At the MACE-MPA-0 (machine-learned potential) level, tetragonal Mg3Cu2In intermetallic in P4/mmm, #123 shows a volume per atom of 18.1 Å3/atom. At the vdW-DF2 level, orthorhombic magnesium zinc oxide (Mg3ZnO4) in Pmmm, #47 (-2.4% biaxial strain in the (001) plane) shows a volume per atom of 9.9 Å3/atom. At the PBEsol level, trigonal Mn2SiMoC4 in P3m1, #156 shows a volume per atom of 10.8 Å3/atom. According to LDA, orthorhombic InAl4P3As2 in Imm2, #44 (-3.6% biaxial strain in the (001) plane) has a volume per atom of 21.0 Å3/atom. At the HSE06 level, AgCuSb in F-43m shows a volume per atom of 19.7 Å3/atom. According to HSE06, trigonal PbRuTeO6 in P312, #149 (at 2.5 GPa) has a volume per atom of 13.9 Å3/atom. At the PBEsol level, cubic FeIr7 intermetallic in Fm-3m, #225 (remark: not the ground state) shows a volume per atom of 13.8 Å3/atom. According to PBEsol, orthorhombic CaB2C2 in Pnnm, #58 has a volume per atom of 10.8 Å3/atom. According to r2SCAN, rhombohedral Ga3BP4 in R3m, #160 has a volume per atom of 18.1 Å3/atom. According to PET-OMat-S (machine-learned potential), orthorhombic Mn4InAl intermetallic in Cmmm, #65 has a volume per atom of 13.1 Å3/atom. At the MACE-MPA-0 (machine-learned potential) level, TiMoCo2 in Cmmm shows a volume per atom of 13.1 Å3/atom. When unstrained AgGaO2 (Pna21) is measured, the volume is 13.59 Å³/atom (293 K, diffraction). According to PBEsol, α-silver gallium oxide in R-3m, #166 (-3% biaxial strain in the (0001) plane) has a volume per atom of 11.4 Å3/atom.